Q: What does DFT (PBEsol) give for Ir7Zn (space group #225)?
A: The lowest ω_opt(Γ) (< 0 if imaginary) is 94.30 cm-1.

Task: estimate the PET-OMat-S (machine-learned potential) result for VNbO4 (space group #119).
Answer: structural energy difference relative to the P-421m form 22.65 meV/atom

Task: estimate the DFT (PBEsol) result for CoTiN2 (space group #156).
Answer: formation energy from the elements -0.8 eV/atom

Q: What does HSE06+D3 give for C38H52N2Se2 (space group #2)?
A: The calculated bandgap energy is 2.4 eV.

Task: estimate the PET-MAD-S 1.6 (machine-learned potential) result for Hg2SiTe4 (space group Aem2).
Answer: speed of sound (shear waves, polycrystal) 1.387 km s⁻¹ and elastic Debye temperature θ_D 143.7 K

Q: What does v2-sregTM give for YMn2Sn2 (space group #139) (remark: not the ground state)?
A: The magnetic moment per atom is 1.5 μB per atom.

Task: estimate the r²SCAN+rVV10 result for VSn2PtSe8 (space group #156) (-1.6% [0001] uniaxial strain).
Answer: volume 23 Å³ per atom

Q: What does DFT (PBEsol) give for SrLa2PbO6 (space group #148) (fixed CaLa2PbO6 cell)?
A: The calculated bandgap energy is 2.8 eV.

Q: What does DFT (r2SCAN) give for In2AuSb (space group #38)?
A: The electronic density of states near the Fermi level (within about 0.2 eV) is 0.340 states/eV per atom and the average v_F is 8.847 10⁵ m/s.

Task: estimate the DD-r²SCANH result for KTaO3 (space group #148).
Answer: calculated bandgap energy 7.5 eV
In experiments on KTaO3 (perovskite), the band gap is 3.5 eV (indirect).

Task: estimate the optPBE-vdW result for CdP2 (space group #160).
Answer: volume 23 Å³ per atom
Experimentally, CdP2 (Pna21) has a volume of 23.07 Å³/atom (diffraction).

Task: estimate the HSE06+D3 result for C14H14Cl2N2OZn (space group #2).
Answer: calculated bandgap energy 2.8 eV